Computed values

GeTcO4 (Cmmm) by r²SCAN → magnetic moment per atom 0.00 μB/atom
LaMnF₆ (P-1) by HSE06 → V/N 13.8 Å^3/atom
LiYbAlF₆ (P-31c) by GW (G0W0 from r2SCAN) → calculated energy band gap 3.12 eV
S (R-3) by HSE06+D3 → formation energy 0.03 eV per atom [lab value: S (monoclinic β, P21/c): formation enthalpy = 0.3 kJ/mol (relative to rhombic sulfur)]
alpha-PbO (P4/nmm) by HSE06 → calculated lowest direct bandgap 3.23 eV, calculated Eg^SOC 1.84 eV [lab value: smallest direct gap = 2.84 eV (300 K, optical absorption), band gap = 1.92 eV (α-PbO litharge, tetragonal)]
AcTiO₃ (Pnma) by r2SCAN+U → formation energy -3.57 eV per atom
CuHfF₂ (P2/c) by r²SCAN (remark: the magnetic order is undecided) → magnetic moment per atom 0.02 μB/atom
NaC₄O₃N₂H₄Br (C2/c) by HSE06 → calculated energy band gap 4.44 eV
HfZrCr₄ (F-43m), double counting: fixed, bands: pbesol, kelvin: 600 by PBEsol+DMFT at 600 K with a fixed double counting, paramagnetic → DMFT spectral gap in the paramagnetic state 0.0 eV, effective mass enhancement from dynamical mean-field theory 1.21, Sommerfeld constant per formula unit calculated within DMFT 9.3 mJ/(mol K²), maximum persistent local magnetic moment along one axis in the paramagnetic state (DMFT) 0.13 μB, max. local √⟨m_z²⟩ (DMFT) 2.03 μB
Ba3WInP4 (P6322) by r²SCAN → V/N 28.9 Å^3/atom
InP by r2SCAN+rVV10 → calculated energy band gap 1.06 eV [lab value: band gap = 1.35 eV (300 K)]
VMo2Cr (P4/nmm), no spin by r²SCAN → formation energy 0.03 eV per atom
Ba(BF₄)₂ (Fddd) by r²SCAN → formation energy -3.48 eV per atom
BaLaSbO₅ (I4/mmm) by r²SCAN → V/N 16.8 Å^3/atom
MgV3Si2O8 (Cmcm) by r2SCAN+U → maximum atomic magnetic moment μ_max 2.15 μB, magnetic polarization J 0.00 T, energy of the lowest non-ferromagnetic order relative to the ferromagnetic state -290 meV per magnetic atom
FeInO₃ (R32) by r²SCAN → calculated density 6.37 g/cm^3, energy above the lowest-energy combination of other phases 77 meV atom⁻¹, cohesive energy 4.81 eV per atom